First-principles data

Task: estimate the PBEsol result for a B substitutional on C (B(C)) in CNb (I4/mmm) (+1.6% (001) epitaxial strain, dopant fraction 1/16).
Answer: density of states N(E) averaged over approximately EF ± 0.4 eV 0.375 states/eV per atom

In experiments on the (10-10) surface of GaN (P63mc), the electron affinity is 4.06 eV ((10-10) face, scanning tunnelling spectroscopy in vacuum).
Q: What does PBEsol+D3(BJ) give for the (10-10) surface of wurtzite GaN (P63mc) (8.3 Å film)?
A: The electron affinity is 4.04 eV.

Task: estimate the PBEsol result for a neutral As-on-Ga antisite (As(Ga)) (site 5 of 5) in As4Ga5InP2 (Pm) (pure-element reservoirs, 24-atom supercell) (remark: doubtful).
Answer: defect formation enthalpy ΔHf 2.00 eV

Q: What does revPBE+D3(BJ) give for GeMg3P6Si2 (P31m) (remark: doubtful: the average over energy may be far from the value at the Fermi level itself, and can even change the other way)?
A: The density of states N(E) averaged over approximately EF ± 0.4 eV is 0.210 states/eV per atom.

Task: estimate the HSE06@PBE result for a two-dimensional crystal of ordered Sn0.5Ge0.5SSe (Cm) (2 layers thick) (remark: doubtful: the step to a band edge, which was taken from another method's bands, may not hold here).
Answer: IP 6.29 eV

Q: What does WC give for C3GeSi4 (P-43m) (remark: doubtful)?
A: The density of states N(E) averaged over approximately EF ± 0.4 eV is 0.117 states/eV per atom.

Q: What does LDA give for a (10-10)-oriented MnPdTe2 surface (P-3m1) (t_film = 10.7 Å)?
A: The density of states N(E) averaged over approximately EF ± 0.2 eV is 0.557 states/eV per atom, the spin polarization ratio near the Fermi energy is 12.39 % and the maximum atom-resolved spin moment is 3.714 Bohr magnetons.

Task: estimate the PBE result for a neutral Mg vacancy (V(Mg)) (site 2 of 3) in wadsleyite (Mg2O4Si) (28-atom host supercell).
Answer: total spin magnetic moment of the cell 2 Bohr magnetons and maximum atom-resolved spin moment 0.673 Bohr magnetons